TlGa3Mo3O11 in P63mc
functional: HSE06
calculated energy gap: 2.2 eV

rhombohedral In3SbTe4 in R-3m, #166
functional: r2SCAN+rVV10
calculated energy gap: 0.0 eV

olivine-type BeAl2O4
functional: DD-r2SCANH
calculated energy gap: 10.4 eV
measured: band gap = 9.0 eV (single crystal, 300 K, estimate from VUV reflection and luminescence excitation spectra)

rhombohedral BaSiF6 in R-3m, #166
functional: QSGW
calculated energy gap: 14.8 eV